Calculated properties

- tetragonal B4Ca2CoRu3 in P-4m2: r2SCAN meta-GGA volume per atom 14.8 Å³ per atom
- tetragonal BCu2InS4 in I-4: AFQMC on the volume (with the RPA's size correction) B0 (AFQMC) 97.4 GPa, AFQMC atomic volume 17.42 Å³ per atom, ΔV/V (AFQMC − DFT) -0.2 %
- tetragonal CeLi2MnO4 in I-4m2: r2SCAN+U volume per atom 11.4 Å³ per atom
- hexagonal CaP in P-62m: HSE06 hybrid DFT calculated E_gap 1.00 eV
- NaCl-type BiLa: r2SCAN meta-GGA G 30 GPa, tensile modulus 75 GPa
- rhombohedral AgAsO3 in R-3: first-order quasi-harmonic phonons in HSE06 (with r2SCAN's k-mesh correction) mean atomic volume at 300 K from the HSE06 hybrid functional with lattice vibrations included 12.15 Å³ per atom, HSE06 share of the thermal expansion from γ > 0 modes offset by γ < 0 modes at 300 K 0.00 %; vs measured: AgAsO3 (Pca21): volume 13.57 Å³/atom (diffraction)
- Ruddlesden–Popper LaNaO4Ti: r2SCAN meta-GGA volume per atom 13.2 Å³ per atom
- Li2CaSiO4 in I-42m: r2SCAN meta-GGA calculated E_gap 6.22 eV
- monoclinic Al2S2Te in Cc: DD-r2SCANH with spin-orbit coupling calculated E_gap 2.80 eV
- O7Ru2Y2 pyrochlore: r2SCAN meta-GGA G 97 GPa, tensile modulus 251 GPa
- half-Heusler BiLaPd: r2SCAN+rVV10 ΔE (PbFCl-type phase − this phase) 112 meV atom⁻¹
- tetragonal BaLiN in P4_2/mmc: r2SCAN meta-GGA ΔEf -0.49 eV atom⁻¹